DFT results

formula; symmetry; system; method; remark; result; expt.
AcIrNa₂O₆; P2₁/c; Ir-193 Moessbauer spectrometry; r²SCAN; -; δ_IS (Ir, rel. to Ir metal) 1.62 mm/s; -
Pd2CrSe6; C2/m; -; r2SCAN+rVV10; -; cell volume per atom 21.5 Å3/atom; -
O₁₂P₂SScTa; Cc; -; r²SCAN; -; "zz component of the Sc electric-field-gradient tensor in its principal axis system 4.69 ×10²¹ V/m²; EFG asymmetry (Sc) 0.19; size of the Sc NMR quadrupolar coupling C_Q 24.9 MHz; highest pure quadrupole resonance frequency of scandium 5.32 MHz; zz component of the Ta electric-field-gradient tensor in its principal axis system -19.4 ×10²¹ V/m²; EFG asymmetry (Ta) 0.45"; -
CH7NO; Pbca; -; r2SCAN+rVV10; -; "electron effective mass along the a axis 0.62 m₀; electron effective mass along [001] 0.67 m₀; b-axis electron effective mass 2.9 m₀"; -
Cs₄F₁₂Hg₃K; Im3̄m; -; r²SCAN; -; D(E_F) with spin-orbit interaction 0.31 per eV per atom; -
HfNi₅Pt₆; Cmmm; -; r²SCAN; -; total magnetic moment per atom 0.43 μB per atom; -
GeHgSe; P2₁/m; -; r2SCAN+rVV10; -; "unscreened Drude plasma energy 3.18 eV; smallest eigenvalue of the unscreened plasma frequency tensor 2.42 eV; lowest plasmon energy 14.84 eV; absorptance averaged over the solar spectrum in the opaque limit 48 %; visible light transmission (VLT) through a 10 nm film 19 %; width of the energy range where the principal components of Re ε differ in sign 0.07 eV"; -
eta-CNi₃W₃; -; -; r²SCAN; -; g(E_F) 0.86 per eV per atom; -
CrF₆SrTl; Imma; -; r2SCAN+U; -; "minimum chromium–fluorine bond distance d_min 1.89 Å; minimum strontium–fluorine bond distance d_min 2.37 Å; minimum thallium–fluorine bond distance d_min 2.79 Å"; -
monoclinic cobalt diantimonide; P2₁/c; -; r²SCAN; -; "imaginary part of the dielectric constant due to interband transitions at 0.5 eV 3.9; imaginary part of the dielectric constant due to interband transitions at 0.75 eV 16; imaginary part of the dielectric constant due to interband transitions at 1 eV 19; imaginary part of the dielectric constant due to interband transitions at 1.25 eV 20; imaginary part of the dielectric constant due to interband transitions at 1.5 eV 19; imaginary part of the dielectric constant due to interband transitions at 2 eV 27"; -
BaIn₂Pt₂; C2/c; -; r²SCAN; -; "imaginary part of the dielectric constant due to interband transitions at 0.5 eV 51; imaginary part of the dielectric constant due to interband transitions at 0.75 eV 40; imaginary part of the dielectric constant due to interband transitions at 1 eV 28; imaginary part of the dielectric constant due to interband transitions at 1.25 eV 25; imaginary part of the dielectric constant due to interband transitions at 1.5 eV 22; imaginary part of the dielectric constant due to interband transitions at 2 eV 12"; -
CsOsIrP2; I-4m2; -; r²SCAN; -; D(E_F) with spin-orbit interaction 0.25 per eV per atom; -
BaIr₂Zn; R3m; -; r²SCAN; -; "Drude plasma energy ħΩ_p 4.15 eV; RMS Fermi velocity 5.28 ×10⁵ m/s; electrical resistivity times electron MFP 18.2 ×10⁻¹⁶ Ω m²; min. plasma freq. 1.71 eV; maximum plasma frequency 4.94 eV; ρλ product along the best axis 12.8 ×10⁻¹⁶ Ω m²"; -
MnO₈Sc₂Te; Cmmm; -; r2SCAN+U; -; "bandgap pressure coefficient α_P 23.7 meV/GPa; theoretical volumetric deformation potential of the energy gap -4.30 eV; theoretical V(∂E_g^dir/∂V) -4.56 eV; d(log moment)/d(log volume) 0.63; bulk modulus (K) 182 GPa"; -
CLiO₇PTi; P2₁; -; r²SCAN; -; formation energy per atom -2.39 eV/atom; -
SrMg2GaSi; I4mm; -; r²SCAN; -; mean imaginary part of the interband dielectric function from 800 to 2500 nm 11; -
Cs3Cd2Cl7; I4/mmm; -; HSE; -; "theoretical E_g (direct) 4.40 eV; theoretical E_g (with SOC) 3.85 eV"; Cs3Cd2Cl7 (Ruddlesden-Popper n=2, I4/mmm): optical gap = 4.7 eV (nanostructure, diffuse reflectance UV-vis)
Ni₉Si₃Y; C2/m; -; r²SCAN; -; "zz component of the Y electric-field-gradient tensor in its principal axis system -1.86 ×10²¹ V/m²; EFG asymmetry (Y) 0.32"; -
GeNi₆V; P4/mmm; -; r²SCAN; -; "unscreened Drude plasma energy 2.52 eV; smallest eigenvalue of the unscreened plasma frequency tensor 2.36 eV; lowest plasmon energy 16.42 eV; Q_LSP (−ε′/ε″) at 633 nm 0.30; absorptance averaged over the solar spectrum in the opaque limit 33 %; visible light transmission (VLT) through a 10 nm film 14 %"; -
AgCLa₂Rh; P4/mmm; -; r²SCAN; -; "zz component of the Ag electric-field-gradient tensor in its principal axis system -3.32 ×10²¹ V/m²; EFG asymmetry (Ag) 0.00; zz component of the C electric-field-gradient tensor in its principal axis system -3.02 ×10²¹ V/m²; EFG asymmetry (C) 0.00"; -
Cl₃Nd₅O₁₀Te₂; C2/m; -; r²SCAN; -; "elastic modulus c44 14.2 GPa; elastic modulus c55 17.4 GPa; elastic modulus c66 44.2 GPa; elastic modulus c15 -4.4 GPa; elastic modulus c25 -8.1 GPa; elastic modulus c35 -16.5 GPa"; -
CrIrNi₁₄; Amm2; -; r²SCAN; -; "zz component of the Cr electric-field-gradient tensor in its principal axis system 1.80 ×10²¹ V/m²; EFG asymmetry (Cr) 0.89; size of the Cr NMR quadrupolar coupling C_Q 6.52 MHz; highest pure quadrupole resonance frequency of chromium 3.66 MHz"; -
Br₃ClCs₂Pt; Amm2; -; r2SCAN+rVV10; -; formation energy per atom -1.40 eV/atom; -
RuY₂Zn₁₆; R3m; -; r²SCAN; metallic, and in good metals electrons carry most of the heat; "bulk modulus divided by modulus of rigidity 1.92; longitudinal wave speed c_L 4.72 km s⁻¹; S-wave velocity V_S 2.62 km s⁻¹; mean acoustic wave velocity 2.91 km s⁻¹; Debye temperature 348 K; lower limit of lattice thermal conductivity 0.89 W/(m·K)"; -
CuSi₃Th₂; P6̄m2; -; r²SCAN; -; "Drude plasma energy ħΩ_p 4.35 eV; RMS Fermi velocity 6.25 ×10⁵ m/s; electrical resistivity times electron MFP 17.1 ×10⁻¹⁶ Ω m²; min. plasma freq. 2.69 eV; maximum plasma frequency 4.97 eV; ρλ product along the best axis 13.6 ×10⁻¹⁶ Ω m²"; -
Na5(CN2)3; Im-3m; -; r²SCAN; -; cell volume per atom 13.1 Å3/atom; -
MgZr2Zn2; Cmmm; -; r²SCAN; -; "zz component of the Mg electric-field-gradient tensor in its principal axis system -0.68 ×10²¹ V/m²; EFG asymmetry (Mg) 0.49; size of the Mg NMR quadrupolar coupling C_Q 3.29 MHz; highest pure quadrupole resonance frequency of magnesium 0.948 MHz; zz component of the Zr electric-field-gradient tensor in its principal axis system -9.15 ×10²¹ V/m²; EFG asymmetry (Zr) 0.16"; -
TiSiTe; P4/nmm; -; r2SCAN+rVV10; -; D(E_F) with spin-orbit interaction 0.32 per eV per atom; -
AgAuBaSiTe₄; C2; -; r2SCAN+rVV10; -; bulk modulus (K) 25.9 GPa; -
NiSbZr₂; P2₁/m; -; r²SCAN; -; "Zr 4d electron count per atom (filled states) 3.1; centroid of the occupied Zr 4d PDOS (E_F = 0) -1.98 eV; Ni 3d electron count per atom (filled states) 8.8; centroid of the occupied Ni 3d PDOS (E_F = 0) -2.25 eV; Sb 5s electron count per atom (filled states) 1.5; centroid of the occupied Sb 5s PDOS (E_F = 0) -10.43 eV"; -
C₇H₈N₆O₂S; P1̄; -; r2SCAN+rVV10 shifted to the HSE06 gap; -; "refractive index n (λ → ∞) 1.83; electronic dielectric constant 3.34; index of refraction at 589 nm 1.89; static electronic birefringence 0.294; 589 nm birefringence 0.336; Abbe coefficient 16"; -
C11H12NO5P; P21; -; r2SCAN+rVV10 shifted to the HSE06 gap; -; "refractive index n for 589 nm light polarised at 10° to the c axis 1.58; index of refraction along b at a wavelength of 589 nm 1.76; n (λ = 589 nm, E at 20° to a) 1.78"; -